First-principles data

| Compound | Symmetry | Case | Method | Remark | Result | expt. |
|---|---|---|---|---|---|---|
| FePtNi$_{6}$ | P4/mmm | [100] axis strained uniaxially by +1% | EAM (force field) | - | atomic volume 11.2 Å³/atom | - |
| ordered Ga$_{0.5}$Al$_{0.5}$Sb | R3m | - | PET-MAD-S 1.6+D3(BJ) (machine-learned potential) | - | atomic volume 28.8 Å³/atom | - |
| ordered NiGe$_{0.5}$Si$_{0.5}$ | P2$_{1}$/m | - | PET-OMAD-S (machine-learned potential) | - | atomic volume 12.5 Å³/atom | - |
| ordered Ge$_{0.5}$Si$_{0.5}$O$_{2}$ | C2 | +0.8% (001) biaxial strain | DFT (LDA) | - | longest center-to-vertex distance in the Si coordination polyhedron 1.627 Å; (001) out-of-plane strain -0.093 % | - |
| CoBr2 | - | sheet, on the lattice of CoCl2 | DFT (LDA) | doubtful | vacuum work function 4.68 eV | - |
| MoN (molybdenum mononitride) | P6$_{3}$/mmc | - | LDA (VWN) | - | electronic density of states near the Fermi level (within about 0.2 eV) 0.389 states/eV per atom | - |
| InGa$_{2}$SbBi$_{2}$ | P3m1 | +1.5% (0001) biaxial strain | r2SCAN+D3(BJ) | - | electronic density of states near the Fermi level (within about 0.2 eV) 0.056 states/eV per atom; total energy per atom referenced to zero strain 4.039 meV per atom; mean in-plane normal stress in the tension-positive convention 1.320 GPa | - |
| BiScSe$_{2}$Te | R3m | - | DFT-HSE06 | - | calculated E$_{g}$ (direct) 1.905 eV | - |
| NaBiS2 | R-3m | - | DFT-PBE | - | calculated E$_{g}$ 1.50 eV | NaBiS2 (alloy, Fm-3m): band gap = 1.4 eV (nanostructure, optical absorption) |
| Ni | Fm-3m | - | DFT-PBEsol | - | elastic modulus C$_{12}$ 183.8 GPa; elastic modulus C$_{44}$ 147.3 GPa; highest spin moment of any atom 0.605 μ_B; ν$_{H}$ 0.297; longitudinal wave velocity of the polycrystalline aggregate 6.285 km/s; polycrystalline transverse sound velocity 3.377 km/s | C12 = 147.3 GPa (single crystal, 293 K, adiabatic), C44 = 124.2 GPa (single crystal, 300 K), ordered moment = 0.6 μB (fcc, for Ni, 0 K, neutron diffraction), Poisson's ratio = 0.31 (293 K), longitudinal speed of sound = 5.6 km/s (isotropic), transverse speed of sound = 2929 m/s (293 K, unmagnetized, soft) |
| Mg$_{2}$CdZn$_{2}$O$_{5}$ | R3m | R3m-type order, 30% pairs of dissimilar atoms | DFT-PBE | - | ρ$_{calc}$ 4.690 g/cm³; average distance from each atom to its closest neighbor 2.009 Å; lattice parameter a 3.321 Å; unit cell dimension c 82.70 Å | - |
| ordered Mg$_{0.5}$Hg$_{0.5}$S | P$\bar{4}$m2 | - | PET-OMat-S (machine-learned potential) | - | bulk modulus B$_{0}$ 52 GPa | - |